crystal  space group  case  theory  remark  result  lab value
LaNi3Cu2  Cmmm  -  SG4  -  density of electronic states g(E) within roughly 0.2 eV on either side of the Fermi level 0.594 states/eV per atom  -
tetragonal Sn7Pd5  I4mm  -  HSE06  -  incompressibility 98 GPa  -
Al2Te2S  P1  -  PBEsol  -  cell volume per atom 27.5 Å^3/atom  -
monoclinic CoAuNa2O4  Cm  biaxial ε_∥ = +1.5%, (100) plane  r2SCAN  -  highest Γ-point phonon frequency of the simulation cell 668.3 cm^-1; largest on-site spin moment 1.627 μB; energy difference ΔE with respect to the unstrained lattice 1.989 meV/atom; average in-plane stress (tensile positive) 1.488 GPa  -
hexagonal SnV4N2Se  P-6m2  -  r2SCAN  doubtful  enthalpy of formation -0.83 eV/atom  -
orthorhombic Pd2NiIr3Sc6  Cmmm  -  PET-OMat-S (machine-learned potential)  -  v_t (polycrystal) 2.409 km/s; Debye temperature (elastic) 311.3 K  -
cubic Co3ZrB  Pm-3m  -  PBEsol  -  minimum optical phonon frequency ω_min at the Γ point (imaginary modes negative) 125.4 cm^-1  -
Ti2PtNiGe2  R3m  +2% uniaxial strain along [0001]  PBEsol  -  minimum optical phonon frequency ω_min at the Γ point (imaginary modes negative) 110.7 cm^-1  -
tetragonal ordered In0.8Ga0.2As  I-4  -  HSEsol  -  theoretical direct gap E_g,dir 0.401 eV  In0.8Ga0.2As (alloy, zinc blende, F-43m): band gap = 0.55 eV (film, 77 K, photoluminescence)
rhombohedral In3VZr2  R-3m  at the lattice parameters of Zr2VAl3  PBEsol  -  density of electronic states g(E) within roughly 0.2 eV on either side of the Fermi level 0.796 states/eV per atom; near-E_F spin polarization -3.24 %; largest on-site spin moment 0.583 μB  -
tetragonal AlGaPbS4  P4/nbm  -  HSE06  -  minimum optical phonon frequency ω_min at the Γ point (imaginary modes negative) 19.24 cm^-1  -
quartz-type germanium dioxide  -  sheared by +4.5% between the [1-100] and [11-20] axes  PBEsol  -  ε_s 6.4  unstrained GeO2 (P42/mnm): static permittivity = 14.5 (single crystal, in the basal plane, infrared reflectance)
monoclinic Ag2ZnAuLa2  Cm  -  MACE-MPA-0 (machine-learned potential)  -  enthalpy of formation -0.49 eV/atom  -
Y2AsSe  Pmmn  -  r2SCAN  -  incompressibility 81 GPa  -
orthorhombic AlGaPSb  Pmm2  biaxial ε_∥ = +1%, (010) plane  HSE06  -  theoretical direct gap E_g,dir 0.947 eV  -
orthorhombic Cs2SiAsP  Ima2  -  PBEsol  -  speed of sound (longitudinal, polycrystalline) 2.717 km/s; v_t (polycrystal) 1.441 km/s; Debye temperature (elastic) 148.9 K  -